First-principles data

Task: estimate the MACE-MPA-0 (machine-learned potential) result for Fe3Al (Fm-3m).
Answer: mean atomic volume 12.1 Å^3/atom

Task: estimate the PET-OMAD-S (machine-learned potential) result for AlGaH6 (Imma).
Answer: mean atomic volume 12.1 Å^3/atom

Q: What does PBEsol give for Cd4SnSiO8 (F-43m)?
A: The mean atomic volume is 12.7 Å^3/atom.

Task: estimate the GFN1-xTB (tight binding) result for MgZnGa4O8 (F-43m).
Answer: mean atomic volume 11.3 Å^3/atom

Task: estimate the Stillinger-Weber (force field) result for Cd2SeTe (Cm).
Answer: mean atomic volume 30.7 Å^3/atom

Task: estimate the PBE result for Li (Im-3m).
Answer: mean atomic volume 20.3 Å^3/atom
Experimentally, Li (Im-3m) has a volume of 21.05 Å³/atom (20 K, diffraction).

Q: What does SevenNet-l3i5 (machine-learned potential) give for m-ZrO2?
A: The mean atomic volume is 12.2 Å^3/atom.
Experimentally, ZrO2 (P21/c) has a volume of 11.74 Å³/atom (diffraction).

Task: estimate the optB88-vdW result for Ga5Sb2P2As (P1).
Answer: mean atomic volume 25.2 Å^3/atom

Task: estimate the PBEsol result for ZnZrO3 (C2/m).
Answer: mean atomic volume 13.3 Å^3/atom

Q: What does PBEsol give for Pb3Sn2S5 (C2/m)?
A: The mean atomic volume is 24.9 Å^3/atom.

Q: What does r²SCAN give for ordered AlAs0.25Sb0.75 (R3m)?
A: The mean atomic volume is 27.8 Å^3/atom.

Q: What does PBE+D3(BJ) give for ordered Al0.5Ga0.5Sb (P-4m2)?
A: The mean atomic volume is 29.0 Å^3/atom.

Task: estimate the r²SCAN result for Hf2ZrC3 (C2/m).
Answer: mean atomic volume 12.7 Å^3/atom

Task: estimate the optB86b-vdW result for Rb3TaO8 (I-42m).
Answer: mean atomic volume 16.6 Å^3/atom
Experimentally, Rb3TaO8 (I-42m) has a volume of 16.76 Å³/atom (diffraction).

Task: estimate the PBEsol result for Nb2CN (Imm2).
Answer: mean atomic volume 10.9 Å^3/atom

Q: What does PET-OMAD-S (machine-learned potential) give for ordered Mg0.75Zn0.25S (R-3m)?
A: The mean atomic volume is 17.0 Å^3/atom.

Q: What does SevenNet-l3i5 (machine-learned potential) give for CSi4 (P1)?
A: The mean atomic volume is 15.8 Å^3/atom.

Task: estimate the LDA result for C54 TiSi2 (Fddd).
Answer: mean atomic volume 13.5 Å^3/atom
In experiments on TiSi2 (Fddd), the volume is 14.14 Å³/atom (diffraction).

Q: What does SevenNet-0 (machine-learned potential) give for Ta2Ti2PN3 (I4/mmm)?
A: The mean atomic volume is 11.6 Å^3/atom.

Task: estimate the r2SCAN+rVV10 result for PdNiGaAs (Pmn2_1).
Answer: mean atomic volume 14.7 Å^3/atom

Q: What does PET-OMAD-S (machine-learned potential) give for Ca4SiI4 (P-43m)?
A: The mean atomic volume is 41.5 Å^3/atom.

Q: What does PBEsol give for InHF2 (P4/mmm)?
A: The mean atomic volume is 16.6 Å^3/atom.

Q: What does PBEsol give for WN (P6_3mc)?
A: The mean atomic volume is 11.5 Å^3/atom.
In the lab, WN (P-6m2) shows a volume of 10.23 Å³/atom (diffraction).

Task: estimate the r²SCAN result for SnGeO4 (P-421m).
Answer: mean atomic volume 10.7 Å^3/atom